Computed values

Compound & Symmetry & System & observed & Method & Volume [Å3/atom] \\
\hline
hexagonal AsSc₂ & No. 189 & - & - & BEEF-vdW & 20.1 \\
GeSi3C3Sn & Cm & - & - & DFT (r2SCAN) & 13.8 \\
RuB & P-6m2 & +1% biaxial strain in the (10-10) plane & - & AM05 & 10.0 \\
monoclinic cadmium monosulfide & No. 5 & - & CdS (F-43m): volume = 24.81 Å³/atom (diffraction) & PET-OMat-S (machine-learned potential) & 23.2 \\
tetragonal Ge₂Ir₂Sm & No. 139 & - & - & MACE-MPA-0 (machine-learned potential) & 18.1 \\
rhombohedral LuC₃O₆H₃ & No. 160 & - & - & MACE-MPA-0 (machine-learned potential) & 9.4 \\
tetragonal GeMoO₈Sc₂ & No. 82 & - & - & PET-MAD-S 1.6 (machine-learned potential) & 10.6 \\
tetragonal stannic selenide & No. 115 & - & SnSe2 (P-3m1): volume = 25.73 Å³/atom (diffraction) & SCAN+rVV10 & 30.0 \\